{"formula": "TaAs", "sg": "I41md", "case": "(110) surface, 6.1 Å film", "xc": "DFT-r2SCAN", "⟨d_NN⟩ [angstrom]": 2.577, "slab thickness d between the centres of the outermost atoms [angstrom]": 5.174, "shortest interatomic contact [angstrom]": 2.480}
{"formula": "YCl", "sg": "R-3m", "case": "sheet, 3 layers", "xc": "DFT (LDA)", "cleavage energy E_cl [J/m²]": 0.2}
{"formula": "In3GaN4", "sg": "R3m", "case": "(11-20) surface, 8.6 Å film", "xc": "PBEsol+D3", "VBM depth below vacuum [eV]": 5.1}
{"formula": "tetragonal intermetallic FePdNi2", "sg": "I4/mmm", "case": "(100) face, 3.6 Å thick film", "xc": "DFT-PBEsol", "magnetic moment [μB per atom]": 1.2}
{"formula": "L10 iron platinum", "case": "(110) face, 3.8 Å thick film", "xc": "SevenNet-0 (machine-learned potential)", "surface energy γ [J/m²]": 1.5}
{"formula": "VWSi4", "sg": "Cmmm", "xc": "PBE+rVV10L", "remark": "doubtful: it includes the strain energy of another functional's geometry", "ΔE_f [eV per atom]": -0.4}
{"formula": "Ge2SiN4", "sg": "Cc", "case": "neutral Ge-on-Si antisite, 28-atom cell", "xc": "HSE06@PBE", "theoretical largest E_g near the Fermi energy [eV]": 3.619, "theoretical gap between the highest occupied and lowest unoccupied levels [eV]": 3.619}
{"formula": "orthorhombic lithium orthogermanate", "sg": "Cmcm", "xc": "vdW-DF", "ΔE_f [eV per atom]": -2.1}
{"formula": "orthorhombic ordered Ga0.5Al0.5As0.5Sb0.5", "sg": "Pmm2", "case": "Cd_Ga defect, 1 out of 8", "xc": "DFT-PBE", "remark": "doubtful", "energy of substitution [eV]": 0.7}
{"formula": "tetragonal BaNi2As2", "sg": "I4/mmm", "case": "P substituting for As, 25% P", "xc": "DFT-PBEsol", "near-Fermi-level density of states (DOS, window half-width ≈ 0.4 eV) [states/eV per atom]": 0.697}
{"formula": "orthorhombic ordered Ta0.2Nb0.8N", "sg": "Amm2", "case": "C_N defect (site 3 of 5), with 10% carbon", "xc": "LAK", "near-Fermi-level density of states (DOS, window half-width ≈ 0.4 eV) [states/eV per atom]": 0.255}
{"formula": "Ga2BP3", "sg": "Pm", "xc": "DFT-r2SCAN", "theoretical band-gap energy [eV]": 1.0}
{"formula": "tetragonal ordered W0.5Mo0.5O3", "sg": "P4/n", "case": "N_O defect (next to 1 Mo), 1 out of 24", "xc": "DFT-PBE", "remark": "doubtful: the moment doesn't fit the electron count, so bands are partly filled on this k-mesh", "net magnetic moment of the simulation cell (spin only) [μ_B]": 0.688, "largest local spin magnetic moment μ_spin [μ_B]": 0.163}
{"formula": "tetragonal intermetallic AgCu", "sg": "P4/nmm", "case": "(110) face, 5.9 Å thick film", "xc": "DFT-PBEsol", "surface energy γ [J/m²]": 1.3}
{"formula": "orthorhombic hafnium tantalum niobium carbide HfTa2Nb2C5", "sg": "Imm2", "case": "(010) face, 9.0 Å thick film", "xc": "DFT-PBEsol", "⟨d_NN⟩ [angstrom]": 2.146, "slab thickness d between the centres of the outermost atoms [angstrom]": 6.808, "shortest interatomic contact [angstrom]": 2.039}
{"formula": "HfZrO4", "sg": "I-4m2", "case": "neutral Zr vacancy, 30-atom cell", "xc": "DFT-HSE06", "theoretical largest E_g near the Fermi energy [eV]": 3.052, "theoretical gap between the highest occupied and lowest unoccupied levels [eV]": 2.206, "net magnetic moment of the simulation cell (spin only) [μ_B]": 4, "largest local spin magnetic moment μ_spin [μ_B]": 0.654}
{"formula": "indium phosphide", "case": "neutral V_P defect, supercell of 32 atoms", "xc": "DFT-HSE06", "remark": "doubtful: the step to a band edge, which was taken from another method's bands, may not hold here", "theoretical largest E_g near the Fermi energy [eV]": 1.269, "lab value": "undoped InP (sphalerite, F-43m): band gap = 1.35 eV (at Γ)"}
{"formula": "orthorhombic CoNiGeSi", "sg": "Pmc21", "case": "(010) face, 5.8 Å thick film", "xc": "DFT-PBEsol", "surface energy γ [J/m²]": 2.3}
{"formula": "rock-salt SnSe", "sg": "Fm-3m", "xc": "BLYP", "theoretical band-gap energy [eV]": 0.0, "lab value": "SnSe (orthorhombic GeS type, Pnma): band gap = 0.9 eV"}
{"formula": "trigonal ordered Cd0.5Zn0.5S0.5Se0.5", "sg": "P3m1", "case": "(11-20) face, 4.1 Å thick film", "xc": "DFT-PBE", "VBM depth below vacuum [eV]": 6.1}
{"formula": "tetragonal copper cadmium titanium sulfide Cu2CdTiS4", "sg": "I-42m", "case": "(100) face, 10.9 Å thick film", "xc": "DFT-PBE", "remark": "doubtful: it includes the strain energy of another functional's geometry", "surface energy γ [J/m²]": 0.8}
{"formula": "orthorhombic ordered Si0.5Ge0.5", "sg": "Ama2", "xc": "PBE0@PBE", "theoretical minimum direct band gap [eV]": 1.662}
{"formula": "alpha-chromium", "case": "(111) face, 6.5 Å thick film", "xc": "DFT-r2SCAN", "surface energy γ [J/m²]": 3.8, "lab value": "Cr (bcc, Im-3m): mean surface energy = 2.2 J/m²"}
{"formula": "orthorhombic intermetallic TiW", "sg": "Cmmm", "xc": "EAM (force field)", "V/N [Å3/atom]": 17}
{"formula": "CuInTe2", "sg": "I-42d", "case": "(110) surface, 8.9 Å film", "xc": "DFT-PBEsol", "VBM depth below vacuum [eV]": 4.8}
{"formula": "monoclinic indium gallium aluminum phosphide In2GaAl3P6", "sg": "Cm", "xc": "PET-OMat-S (machine-learned potential)", "ΔE_f [eV per atom]": -0.4}
{"formula": "monoclinic ordered Sc0.5Al0.5N", "sg": "Cm", "case": "(010) face, 5.1 Å thick film", "xc": "DFT-PBEsol", "surface energy γ [J/m²]": 1.8}
{"formula": "ordered CrI2.5Cl0.5", "case": "freestanding sheet", "xc": "revPBE", "remark": "doubtful: it includes the strain energy of another functional's geometry", "enthalpy of mixing from the two-dimensional end members CrCl3 and CrI3 of the same structure type [meV atom⁻¹]": 9.956}
{"formula": "rhombohedral antimony", "sg": "R-3m", "case": "(0001) face, 3.7 Å thick film", "xc": "DFT (LDA)", "EA [eV]": 4.4}
{"formula": "CoAlO3", "sg": "R-3", "case": "(10-11) surface, 7.9 Å film", "xc": "DFT-PBE", "EA [eV]": 5.6}
{"formula": "orthorhombic Si3CSn2", "sg": "Imm2", "case": "(010) face, 11.8 Å thick film", "xc": "vdW-DF-cx", "remark": "doubtful: it includes the strain energy of another functional's geometry", "surface energy γ [J/m²]": 1.2}
{"formula": "trigonal ordered Cd0.75Zn0.25Se", "sg": "P3m1", "case": "Ga_Cd defect (site 1 of 3), 1 out of 12", "xc": "PET-OMat-S (machine-learned potential)", "energy of substitution [eV]": 0.5}